Calculated properties

Calculations on BeAl2O4 (Pnma) with HSE06 yield a bulk modulus of 238 GPa. Experiment gives it a bulk modulus of 242 GPa (high-pressure X-ray diffraction).
With r2SCANh, we obtain for tantalum(V) nitride (Cmcm, no. 63) a formation energy of -1.29 eV/atom. When it is measured, the formation enthalpy is -849.8 kJ/mol (powder, high-temperature oxide melt drop solution calorimetry).
Calculations on calcite-type zinc carbonate with r²SCAN yield a formation energy of -1.57 eV/atom. As measured, it has a formation enthalpy of -192.9 kcal/mol, or -1.673 eV/atom (298 K).
With BEEF-vdW, we obtain for monoclinic Fe4Al13 a lattice constant a of 15.437 Å, a lattice constant b of 8.015 Å, a lattice constant c of 12.418 Å and a cell angle β of 107.70 degrees. In experiments on Fe4Al13 (C2/m), a = 15.495, b = 8.084, c = 12.491 Å (monoclinic, powder XRD, on the paper's own axes).
With HSE06+D3, we obtain for δ-MoN (P63mc) a lattice constant a of 5.634 Å and a lattice constant c of 5.568 Å. Experimentally, it has a = 5.725, c = 5.608 Å (hexagonal, N superlattice).
With HSE06, we obtain for Ge1 Ru2 V1 (Fm-3m, no. 225) a spin moment of V of 1.10 μB.
Calculations on tin selenohypodiphosphate (P21/c, no. 14) (geometry from r2SCAN plus rVV10 nonlocal correlation) with DD-RSH-CAM with spin-orbit coupling yield a calculated band gap of 1.70 eV. In experiments on it, the band gap is 1.73 eV (single crystal).
With PBEsol-1/2, we obtain for tetragonal lithium yttrium fluoride (structure relaxed at the r²SCAN level) a calculated least direct gap of 11.64 eV. As measured, it has a band gap of 10.3 eV (scheelite, single crystal).
Calculations on cubic perovskite potassium tantalum oxide with r2SCANh (remark: the highest polar mode's) yield a TO phonon at Γ of 536 cm⁻¹.
Calculations on La1 Rh1 (Cmcm, no. 63) with rVV10 yield a lattice constant a of 4.028 Å, a lattice constant b of 11.377 Å and a lattice constant c of 4.298 Å.
With r2SCANh, we obtain for Cr1 O2 Pd1 (R-3m, no. 166) a spin moment of Cr of 2.39 μB. When it is measured, the ordered moment is 2.2 μB (for Cr, at 2 K, by neutron diffraction, on a single crystal).
With r²SCAN, we obtain for C15 cerium dialuminide a cohesive energy of 4.24 eV per atom.
With revTPSS, we obtain for 413 MAX phase AlTi4N3 an isotropic shear modulus of 160 GPa, an isotropic Young's modulus of 382 GPa, an isotropic Poisson's ratio of 0.195, an elastic constant C11 of 425 GPa, an elastic constant C12 of 108 GPa and an elastic constant C13 of 109 GPa. In experiments on it, the shear modulus is 127 GPa (polycrystal, 295 K, ultrasonic pulse-echo), the Young's modulus is 310 GPa (polycrystal, under 1 vol% TiN) and the Poisson's ratio is 0.22.
Calculations on GdAl2 (Fd-3m) with vdW-DF-cx yield a lattice constant a of 7.858 Å. In the lab, GdAl2 (Fd-3m) shows a = 7.9 Å (Cu2Mg type).
Calculations on cobalt(II) carbonate (R-3c, no. 167) with BEEF-vdW yield an isotropic shear modulus of 48.4 GPa, an isotropic Young's modulus of 126 GPa, an isotropic Poisson's ratio of 0.299, an elastic constant C11 of 210 GPa, an elastic constant C12 of 94.3 GPa and an elastic constant C13 of 60.4 GPa.
With rev-vdW-DF2, we obtain for spinel MnCr2S4 (Fd-3m) a longitudinal speed of sound of 5.76 km/s, a transverse speed of sound of 2.98 km/s and a Debye temperature of 380 K.